Simulation summary

Na3TeH (space group P63/mmc), Te-site I, 1/6 substitution
functional: r²SCAN
calculated widest band gap in the vicinity of the Fermi level: 2.992 eV
calculated energy of the lowest unoccupied state relative to the highest occupied state: 0.000 eV

LiNbO3-type zinc metagermanate (space group R3c), Zn-site Hg, 1/14 substitution
functional: HSE06
calculated widest band gap in the vicinity of the Fermi level: 3.483 eV
calculated energy of the lowest unoccupied state relative to the highest occupied state: 3.483 eV

strontium orthogermanate (space group P21/c)
functional: TM
calculated widest band gap in the vicinity of the Fermi level: 3.811 eV
calculated energy of the lowest unoccupied state relative to the highest occupied state: 3.811 eV

SrBa2B2O6 (space group C2/m), neutral Cu interstitial defect, simulation box of 33 atoms
functional: HSE06
calculated widest band gap in the vicinity of the Fermi level: 4.289 eV
calculated energy of the lowest unoccupied state relative to the highest occupied state: 0.177 eV
net spin magnetic moment per cell: 1 μ_B
highest spin moment of any atom: 0.039 μ_B

Ba2CuF6 (space group Cmce)
functional: HSE06
remark: doubtful
calculated widest band gap in the vicinity of the Fermi level: 4.753 eV

Ga8Te3Se4S (space group P1), Br substituting for Te (site 1 of 3), 1 in 6
functional: HSE06+D3(BJ)
calculated widest band gap in the vicinity of the Fermi level: 0.748 eV
calculated energy of the lowest unoccupied state relative to the highest occupied state: 0.000 eV

ordered Ga0.25Al0.75As (space group Cm)
functional: PBEsol
calculated widest band gap in the vicinity of the Fermi level: 1.314 eV
calculated energy of the lowest unoccupied state relative to the highest occupied state: 1.314 eV
measured: Ga0.25Al0.75As (alloy, F-43m): band gap = 2.0 eV (300 K, indirect, Schottky barrier photoresponse)

Cd6S5Se (space group Pmmm), neutral Cd self-interstitial, simulation box of 24 atoms
functional: r²SCAN
calculated widest band gap in the vicinity of the Fermi level: 0.438 eV
calculated energy of the lowest unoccupied state relative to the highest occupied state: 0.000 eV

ilmenite-type calcium tin oxide, Ca-site Lu, 1/8 substitution
functional: r²SCAN
calculated widest band gap in the vicinity of the Fermi level: 3.511 eV
calculated energy of the lowest unoccupied state relative to the highest occupied state: 0.000 eV
measured: undoped CaSnO3 (R-3): band gap = 4.4 eV (powder, optical absorption)

SnHgAg2Se4 (space group Pmn21), Ag-site Bi, 1/8 substitution
functional: PBEsol
calculated widest band gap in the vicinity of the Fermi level: 0.225 eV
calculated energy of the lowest unoccupied state relative to the highest occupied state: 0.225 eV

alpha-calcium fluoride, Ca-site Rh, 1/8 substitution
functional: WC
calculated widest band gap in the vicinity of the Fermi level: 2.478 eV
calculated energy of the lowest unoccupied state relative to the highest occupied state: 1.512 eV
measured: undoped CaF2 (fluorite, Fm-3m): band gap = 12.0 eV

Zn3PBrI2 (space group Pm)
functional: LDA
calculated widest band gap in the vicinity of the Fermi level: 1.445 eV
calculated energy of the lowest unoccupied state relative to the highest occupied state: 1.445 eV